Computed values

According to r²SCAN, ordered GeS0.2Se0.6Te0.2 in R3m has a volume of 24.0 Å³/atom.

According to HSE, Pt3Ta in Pm-3m (remark: without LO-TO splitting) has a highest Γ-point phonon frequency of 159 1/cm.

According to BEEF-vdW, Cd3S5TeZn3 in P3m1 has a volume of 25.0 Å³/atom.

At the r²SCAN level, Ag2S2Sr in I4/mmm (remark: doubtful) shows an orientationally averaged effective hole mass (harmonic average) of 0.674 mₑ.

According to GFN1-xTB (tight binding), In2Al2P3Sb in Pmm2 has a min. optical phonon freq. at Γ (imag. as negative) of -47.78 1/cm.

At the r²SCAN level, GaNiP in F-43m (constrained to the NiAlP lattice) shows an avg. NN distance r_NN of 2.349 Å and an average of the 4 shortest interatomic distances from the Ga site of 2.349 Å.

At the PET-OMAD-S+D3(BJ) (machine-learned potential) level, CuAlCl4 in I-4 (remark: doubtful: it relaxed to a cell whose proportions differ from the given one's by over 8%) shows a volume of 21.9 Å³/atom. In the lab, CuAlCl4 (Pna21) shows a volume of 25.06 Å³/atom (293 K, diffraction).

According to mBEEF, InLaPdPt in R3m (remark: doubtful: it includes the strain energy of another functional's geometry) has a formation energy from the elements of -0.95 eV/atom.